Calculated properties

compound	space group	system	method	result	experiment
zinc-blende GaP	F-43m	-	PBE0	calculated lowest direct bandgap 3.345 eV	smallest direct gap = 2.88 eV (0 K, optical absorption)
CdCr2S4 thiospinel	-	FM ordering	LDA+U	largest atomic spin magnetic moment 2.871 μ_B	CdCr2S4 (normal cubic spinel, Fd-3m): ordered moment = 3 μB (single crystal, for Cr, 2 K, SQUID magnetometry)